At the DFT-PBE level, Hf$_2$ZrTiN$_4$ (Cm) ((010) in-plane biaxial strain of +1.5%) shows an atomic volume of 11 Å³/atom.
According to r2SCAN+D3(BJ), ZrSnS$_2$Se$_2$ (Cm) ((100) in-plane biaxial strain of -1.2%) has an atomic volume of 24 Å³/atom.
At the DFT (r2SCAN) level, Sc$_2$RuFeO$_6$ (C2/m) shows an atomic volume of 12 Å³/atom.
According to DFT (LDA), α-cristobalite SiO2 (P41212) has an atomic volume of 14 Å³/atom. When it is measured, the volume is 14.40 Å³/atom (338 K, diffraction).
At the rev-vdW-DF2 level, 4H-SnS$_2$ shows an atomic volume of 23 Å³/atom.
According to DFT-PBEsol, MnAl$_2$O$_4$ spinel has an atomic volume of 10 Å³/atom.
At the DFT-PBE level, GeSiO$_4$ (F$\bar{4}$3m) shows an atomic volume of 20 Å³/atom.
At the PBEsol+D3 level, Pb$_2$CaI$_6$ (P3m1) shows an atomic volume of 38 Å³/atom.
At the PET-OMat-S (machine-learned potential) level, high-temperature clinoenstatite (MgSiO$_3$) shows an atomic volume of 11 Å³/atom. Experiment gives MgSiO3 (Pbca) a volume of 10.43 Å³/atom (diffraction).
At the rigid-ion Morse (force field) level, MgZn5O6 (P-4m2) shows an atomic volume of 12 Å³/atom.
At the MACE-MPA-0 (machine-learned potential) level, Pb$_2$TiSnO$_6$ (P4/mmm) shows an atomic volume of 13 Å³/atom.
According to DFT (r2SCAN), CaCl$_2$ (P4$_2$/mnm) (under an applied pressure of 3 GPa) has an atomic volume of 27 Å³/atom. Experiment gives CaCl2 (Pnnm) at ambient pressure a volume of 28.09 Å³/atom (diffraction).